Computed values

Q: What does r2SCAN+rVV10 give for hexagonal Ta5Si3 in P63/mcm (+2% biaxial strain in the (0001) plane)?
A: The mean density of states in a window of roughly ±0.4 eV centred on E_F is 0.612 states/eV per atom.

Task: estimate the DFT (PBEsol) result for cubic Fe in #225 (remark: doubtful).
Answer: magnetization M 0.39 Bohr magnetons per atom
In the lab, Fe (bcc, Im-3m) shows a saturation moment per atom of 2.219 μB.

Task: estimate the DFT (PBE) result for trigonal Te in P3121.
Answer: G_H 14.75 GPa, Young's modulus (Voigt–Reuss–Hill average) 35.83 GPa, C11 29.01 GPa, C12 6.91 GPa and C13 20.00 GPa
Experiment gives it a shear modulus of 16 GPa (trigonal), a Young's modulus of 41.3 GPa (298 K, crystallographic direction not reported), a C11 of 32.7 GPa (trigonal, single crystal, constant electric field), a C12 of 9 GPa (single crystal, 293 K, ultrasonic) and a C13 of 25.7 GPa (single crystal).

Q: What does DFT (PBE) give for trigonal ordered Ga0.5Al0.5P in #156?
A: The cell volume per atom is 20.9 Å^3/atom.

Q: What does PBE+D3(BJ) give for CdI2-type MgI2 in P-3m1?
A: The cell volume per atom is 33.5 Å^3/atom.
When it is measured, the volume is 34.18 Å³/atom (150 K, diffraction).

Task: estimate the r2SCAN meta-GGA result for tetragonal AuAg9InSn in #99.
Answer: heat of formation -0.02 eV/atom

Q: What does DFT (PBE) give for NaBiO2 in P63/mmc (on the lattice of AgBiO2)?
A: The calculated minimum direct band gap is 1.744 eV.

Task: estimate the DFT (PBEsol) result for tetragonal Fe4Pt5Ni7 in #115.
Answer: heat of formation -0.16 eV/atom

Task: estimate the DFT (PBE) result for β-Si3N4 (P63 before optimization) (remark: doubtful: it includes the strain energy of another functional's geometry).
Answer: heat of formation -1.09 eV/atom
Experimentally, Si3N4 (P63/m) has a formation enthalpy of -828 kJ/mol, or -1.226 eV/atom (powder, 298.15 K, fluorine combustion calorimetry).

Q: What does DFT (PBEsol) give for wurtzite CuCl in #186 (ε_biax = -1.5% in the (0001) plane)?
A: The strain energy is 1.875 meV per atom and the mean in-plane normal stress in the tension-positive convention is -0.953 GPa.

Q: What does PET-OMAD-S (machine-learned potential) give for hexagonal NbTa2CN2 in #187?
A: The cell volume per atom is 10.9 Å^3/atom.

Q: What does r2SCAN meta-GGA give for monoclinic BaSb2 in #11 (remark: doubtful)?
A: The mean density of states in a window of roughly ±0.2 eV centred on E_F is 0.094 states/eV per atom.

Task: estimate the PET-OMat-S (machine-learned potential) result for rhombohedral CdPbTe2 in #160.
Answer: C11 32.19 GPa, C12 20.76 GPa, C13 20.38 GPa, C33 39.88 GPa and C44 -3.39 GPa

Task: estimate the DFT (PBE) result for rhombohedral Ti4CN3 in #166 (-4.5% (0001) biaxial strain, out-of-plane dimension fixed).
Answer: avg. NN distance r_NN 2.064 Å, shortest N–neighbor distance in the first coordination shell 2.060 Å and longest N bond length in the first coordination shell 2.091 Å

Q: What does DFT (PBEsol) give for Ta2NbN3 in Cm (+2% biaxial strain in the (001) plane, other dimensions held)?
A: The mean density of states in a window of roughly ±0.2 eV centred on E_F is 0.053 states/eV per atom, the strain energy is 21.27 meV per atom and the mean in-plane normal stress in the tension-positive convention is 15.52 GPa.

Q: What does DFT (PBE) give for tetragonal KSrAl7Ge in #99?
A: The cell volume per atom is 22.5 Å^3/atom.

Task: estimate the DFT (PBE) result for hexagonal Ho3Mn2Te3Se4 in #173.
Answer: cell volume per atom 26.0 Å^3/atom

Task: estimate the WC result for a two-dimensional (2D) nanosheet of ordered W0.5Mo0.5Te2 (ε_biax = -2.4% in plane).
Answer: calculated minimum direct band gap 1.172 eV

Task: estimate the r2SCAN meta-GGA result for Se in C2/m (at 4.5 GPa) (remark: doubtful: the k-mesh, or the interpolation on it, may be too coarse).
Answer: mean density of states in a window of roughly ±0.2 eV centred on E_F 0.084 states/eV per atom

Task: estimate the EAM (force field) result for CoPd2Au2Cu in Pm.
Answer: bulk modulus 171 GPa

Q: What does DFT-LDA give for zinc blende BeS in #216 (uniaxial ε_[001] = +1.5%, ε_⊥ = 0)?
A: The strain energy is 1.412 meV per atom and the uniaxial tensile stress (negative in compression) is 2.508 GPa.

Task: estimate the EAM (force field) result for trigonal PtNi2 in #164 (remark: without LO-TO splitting).
Answer: highest optical phonon frequency at Γ 281 1/cm

Task: estimate the DFT (PBEsol) result for orthorhombic W3GeSi5 in #42 (ε_biax = +1.5% in the (001) plane) (remark: doubtful: the average over energy may be far from the value at the Fermi level itself, and can even change the other way).
Answer: mean density of states in a window of roughly ±0.2 eV centred on E_F 0.093 states/eV per atom

Q: What does DFT (PBEsol) give for orthorhombic Mn5FeGe2 in #38 (shear strain of +1.5% between the [100] and [010] directions)?
A: The mean density of states in a window of roughly ±0.2 eV centred on E_F is 0.824 states/eV per atom, the spin polarisation near the Fermi level is 23.05 %, the largest local spin magnetic moment μ_spin is 1.610 Bohr magnetons, the strain energy is 0.622 meV per atom and the σ_shear is 1.135 GPa.